Simulation summary

| compound | symmetry | system | theory | remark | result | experiment |
|---|---|---|---|---|---|---|
| tetragonal LaPt2Ni | P4/mmm | - | PET-OMat-S (machine-learned potential) | - | mean atomic volume 18 Å³/atom | - |
| monoclinic Cu4CoSi2S7 | C2 | - | r²SCAN | not the ground state | magnetic moment per atom 0.2 Bohr magnetons per atom | - |
| orthorhombic Pt5Ni3 | Cmmm | - | MS-B86bl | doubtful: it includes the strain energy of another functional's geometry | formation energy per atom -0.1 eV/atom | - |
| TiSn2O6 | P312 | - | HSE06 | - | computed E_gap 4.1 eV | - |
| Mo4Ag | I4/m | - | SevenNet-l3i5 (machine-learned potential) | - | bulk modulus K 210 GPa | - |
| monoclinic MgGeO3 | P2_1/m | -1.5% [010] uniaxial strain | r²SCAN+D3(BJ) | - | mean atomic volume 12 Å³/atom | unstrained MgGeO3 (C2/c): volume = 10.88 Å³/atom (293 K, diffraction) |
| hexagonal GdCdGa | P6_3/mmc | cell parameters taken from GdZnGa | PBEsol | - | magnetic moment per atom 2.4 Bohr magnetons per atom | - |
| FeIn4 | Im-3m | spins parallel | PBEsol | - | spin polarisation in the vicinity of the Fermi level 20.23 %; maximum atom-resolved spin moment 1.813 μB | - |
| ilmenite-type ZnSnO3 | R-3 | pressure: 10 GPa | r²SCAN | - | average electron effective mass 0.24 m0 | - |
| trigonal InCdTiCl6 | P312 | - | vdW-DF-C09 | - | magnetic moment per atom 0.1 Bohr magnetons per atom | - |
| hexagonal Sc2InSe | P6_3/mmc | - | HSE06 | - | computed E_gap 0.0 eV | - |
| tetragonal LiTaF6 | P4_2/mcm | - | PBEsol | - | mean atomic volume 12 Å³/atom | - |